We ran r2SCAN meta-GGA on ordered MgTe0.25S0.75 (Cm, No. 8) and found that its average volume per atom is 25.1 Å3/atom.
We ran DFT (PBEsol) on Al7CuCa2 (P4mm, No. 99) and found that its average volume per atom is 19.5 Å3/atom.
We ran SOGGA on SnPb2Mg2S5 (R3m, No. 160) (at p = 3 GPa) and found that its average volume per atom is 20.9 Å3/atom.
We ran DFT-LDA on MgSb2O6 (C2/m) and found that its average volume per atom is 12.3 Å3/atom. Experimentally, MgSb2O6 (P42/mnm) has a volume of 10.97 Å³/atom (diffraction).
We ran DFT-LDA on Mg3Hg3Se5Te (P3m1) and found that its average volume per atom is 28.1 Å3/atom.
When Ga2AlN2P (Imm2) is calculated with PET-OMat-S (machine-learned potential), the average volume per atom is 14.1 Å3/atom.
When B5PAs2Sb2 (Imm2, No. 44) is calculated with r2SCAN meta-GGA, the average volume per atom is 14.9 Å3/atom.
When MgCN2 (R-3m) is calculated with DFT (PBEsol), the average volume per atom is 10.8 Å3/atom.
We ran HSE06+D3(BJ) on Al3Ga5TeSe7 (P3m1, No. 156) and found that its average volume per atom is 24.3 Å3/atom.
We ran PET-OMAD-S (machine-learned potential) on Na3K3Sb2AsH3 (R3, No. 146) and found that its average volume per atom is 26.6 Å3/atom.
When Ga2NiFe5 (I4/mmm, No. 139) is calculated with r2SCAN meta-GGA, the average volume per atom is 12.0 Å3/atom.
When AlRuTa (P-62m, No. 189) is calculated with SevenNet-0 (machine-learned potential), the average volume per atom is 15.8 Å3/atom.
We ran r2SCAN meta-GGA on InAl2P2Bi (Cm, No. 8) and found that its average volume per atom is 25.4 Å3/atom.
We ran r2SCAN meta-GGA on Ta2Nb4AsP5 (Cm) and found that its average volume per atom is 16.2 Å3/atom.
We ran r2SCAN meta-GGA on Hg2Mg5S6Se (Imm2, No. 44) and found that its average volume per atom is 24.1 Å3/atom.
We ran HSE06 hybrid DFT on AlCo2Mn (Fm-3m, No. 225) (remark: doubtful) and found that its average volume per atom is 13.4 Å3/atom.
We ran PET-OMat-S (machine-learned potential) on RbSbTe2 (R3m) and found that its average volume per atom is 38.6 Å3/atom.
We ran SCAN+rVV10 on ordered Mg0.25Cd0.75Te (P-43m, No. 215) and found that its average volume per atom is 34.1 Å3/atom.
We ran Hartree-Fock on TaCrSr2O6 (I4/m, No. 87) (remark: not the ground state) and found that its average volume per atom is 12.6 Å3/atom.
We ran r2SCAN meta-GGA on Mg3MoP4 (Pmn21) (-1% uniaxial strain along [100]) and found that its average volume per atom is 23.6 Å3/atom.
We ran HSE06 hybrid DFT on Mo4ZrN4 (I4/m) and found that its average volume per atom is 10.9 Å3/atom.
We ran r2SCAN+rVV10 on TlF (P4/nmm) (at 2 GPa) and found that its average volume per atom is 19.1 Å3/atom. In experiments on TlF (P4/nmm) at ambient pressure, the volume is 21.91 Å³/atom (diffraction).
When ZnCuHf (P-6m2, No. 187) is calculated with DFT-LDA, the average volume per atom is 14.7 Å3/atom.
When Sc2SeTe (C2/m) is calculated with r2SCAN meta-GGA, the average volume per atom is 22.8 Å3/atom.
When InGa2Sb2As (Imm2) is calculated with DFT (PBEsol), the average volume per atom is 28.4 Å3/atom.
When Hg2Mn2MgTe5 (Imm2, No. 44) is calculated with MACE-MPA-0 (machine-learned potential) (remark: not the ground state), the average volume per atom is 34.8 Å3/atom.
We ran optB88-vdW on Au3RbSi (R3m, No. 160) (biaxial ε∥ = +1.5%, (11-20) plane) and found that its average volume per atom is 24.1 Å3/atom.
When anti-CdI2-type Ti2O (P-3m1) (-1% uniaxial strain along [1-100]) is calculated with r2SCAN+D3(BJ)-ATM, the average volume per atom is 11.9 Å3/atom.
When FeGe2 (I4/mcm, No. 140) is calculated with MACE-MPA-0 (machine-learned potential), the average volume per atom is 14.6 Å3/atom.
When ordered MgSe0.8Te0.2 (R3m, No. 160) is calculated with r2SCAN meta-GGA, the average volume per atom is 27.7 Å3/atom.
When InAlTe2 (C2/m) is calculated with r2SCAN meta-GGA, the average volume per atom is 38.8 Å3/atom.
We ran HSE06 hybrid DFT on AlCu3NbTi (Amm2, No. 38) and found that its average volume per atom is 14.2 Å3/atom.